{"compound": "Sn2CuAu", "space_group": "P-3m1, No. 164", "system": "(10-10) surface, thickness t = 11.0 Å", "method": "DFT (PBE)", "remark": "doubtful", "electronic DOS in a window of about ±0.2 eV centered on the Fermi energy [states/eV per atom]": 0.437}
{"compound": "Al2GaIn2As5", "space_group": "Cm, No. 8", "system": "Se at the As position (Se_As) (next to 1 Al and 3 In), 1 out of 15", "method": "r2SCAN+D3(BJ)", "computed max. energy gap near EF [eV]": 0.496, "computed electronic gap between occupied and empty levels [eV]": 0.000}
{"compound": "AlGaIn2N4", "space_group": "P3m1, No. 156", "method": "DFT-LDA", "computed max. energy gap near EF [eV]": 0.545, "computed electronic gap between occupied and empty levels [eV]": 0.545}
{"compound": "ordered In0.5Ga0.5N", "space_group": "Pmn21, No. 31", "method": "PET-OMat-S (machine-learned potential)", "E_form [eV atom⁻¹]": -0.20}
{"compound": "ordered InSe0.5S0.5", "space_group": "R3m, No. 160", "system": "two-dimensional crystal, number of layers: 2", "method": "PBE+D3(BJ)", "average nearest-neighbor distance [Å]": 2.599, "thickness between the outermost atoms [Å]": 13.47, "mean interlayer spacing ⟨d⟩ [Å]": 8.188}
{"compound": "SnHfO3", "space_group": "R-3", "system": "sheet, 2 layers", "method": "rev-vdW-DF2", "energy of cleavage [J m⁻²]": 0.19}
{"compound": "lonsdaleite-type tin", "method": "PET-MAD-S 1.6 (machine-learned potential)", "atomic volume [A^3/atom]": 35.5, "experiment": "Sn (I41/amd): volume 27.05 Å³/atom (diffraction)"}
{"compound": "Al (aluminum)", "space_group": "I4/mmm, No. 139", "system": "Ge on a lattice site (Ge_Al), 1 out of 36", "method": "DFT (PBEsol)", "electronic DOS in a window of about ±0.4 eV centered on the Fermi energy [states/eV per atom]": 0.392}
{"compound": "Al6PAs4Sb", "space_group": "P3m1, No. 156", "system": "neutral As-site vacancy (V_As) (site 3 of 4), pure-element reservoirs, 48-atom supercell", "method": "DFT (PBE)", "formation enthalpy [eV]": 3.80}
{"compound": "Ta (tantalum)", "space_group": "Im-3m, No. 229", "system": "(110) surface, thickness t = 21.1 Å", "method": "DFT (PBE)", "work function φ [eV]": 4.73, "experiment": "work function 4.8 eV (single crystal, (110) face, linear temperature fit extrapolated to 0 K, thermionic emission)"}
{"compound": "Ti5CN4", "space_group": "I4/m, No. 87", "method": "DFT-LDA", "electronic DOS in a window of about ±0.4 eV centered on the Fermi energy [states/eV per atom]": 0.385}
{"compound": "zincblende zinc selenide", "system": "(110) surface, thickness t = 8.0 Å", "method": "HSE06 hybrid DFT", "computed electronic band gap [eV]": 3.04, "experiment": "bulk ZnSe (F-43m): band gap 2.82 eV"}